Within r2SCAN meta-GGA, rocksalt CrN (-3% strain along [111], no Poisson relaxation) (remark: not the ground state) is found to have an average electron speed at the Fermi level of 2.514 10⁵ m/s, a spin polarization ratio near the Fermi energy of 75.45 % and a largest atomic spin magnetic moment of 2.807 Bohr magnetons. Experiment gives unstrained CrN (Fm-3m) an ordered moment of 2.4 μB (for Cr, in the orthorhombic phase below the Néel point, by neutron diffraction).

Within r2SCAN meta-GGA, CdI2-type FeI2 is found to have a density of states within about 0.4 eV of the Fermi energy of 0.742 states/eV per atom and a largest atomic spin magnetic moment of 3.584 Bohr magnetons. Experiment gives FeI2 (P-3m1) an ordered moment of 3.7 μB (for Fe).

Within DFT (PBE), monoclinic Al4SbPAs2 (space group No. 6) ((001)-plane biaxial strain: -2%) is found to have a theoretical VBM–CBM gap of 0.52 eV.

trigonal Sc2O3 (space group No. 164) was studied in DFT (PBE), where its volume per atom equals 11.2 Å^3/atom. Experimentally, Sc2O3 (Ia-3) has a volume of 11.80 Å³/atom (diffraction).

Within rev-vdW-DF2, trigonal Ge3SSe5 (space group No. 156) is found to have a mass density of 5.307 g/cm^3, an average nearest-neighbour interatomic distance of 2.558 Å, a lattice parameter along the a axis of 3.589 Å, a c-axis lattice parameter of 18.09 Å and a ⟨d⟩ from the Ge site to its 6 NNs of 2.563 Å.

TiSi6C7 (space group R3m) was studied in MACE-MPA-0 (machine-learned potential), where its volume per atom equals 11.0 Å^3/atom.

tetragonal Sr2HfTiO6 (space group No. 123) (+3% strain along [100], no Poisson relaxation) was studied in CHGNet 0.3.0+D3(BJ) (machine-learned potential), where its ΔE vs. the undeformed cell equals 9.880 meV/atom and its σ_uniaxial (tensile > 0) equals 7.823 GPa.

HfTa (space group P4/mmm) was studied in TPSS, where its theoretical VBM–CBM gap equals 0.00 eV.

Within DFT (PBEsol), monoclinic Na2CO3 (space group No. 12) is found to have a lattice parameter along the a axis of 8.851 Å, a length of lattice vector b of 5.292 Å, a c-axis lattice parameter of 6.014 Å, a mass density of 2.564 g/cm^3, an average nearest-neighbour interatomic distance of 1.673 Å and a β angle of the conventional unit cell of 102.9 deg. In experiments on it, a = 8.92, b = 5.245, c = 6.05 Å (single crystal, 295 K, single-crystal X-ray diffraction, on the paper's own axes) and the density is 2510 kg/m³ (323 to 373 K).

rhombohedral ZnGeN2 (space group No. 166) was studied in DFT (PBE) (remark: doubtful), where its c-axis lattice parameter equals 15.28 Å.

Within MACE-MPA-0 (machine-learned potential), TaNb3C2N2 (space group R-3m) (+1.6% biaxial strain in the (0001) plane, other dimensions held) is found to have a ΔE vs. the undeformed cell of 12.71 meV/atom and a mean biaxial stress (tension positive) of 10.94 GPa.

Within r2SCAN+rVV10+SOC, rhombohedral CsAsF6 (space group No. 148) is found to have an effective mass of electrons of 0.85 mₑ.